Simulation summary

spinel cadmium indium sulfide, using the r²SCAN-relaxed structure | CAM-B3LYP | calculated band gap 4.74 eV; vs measured: band gap = 2.3 eV (spinel)
B2 ScRu [Pm-3m] | vdW-DF-cx | volume 15.9 A^3/atom; vs measured: volume = 16.43 Å³/atom (diffraction)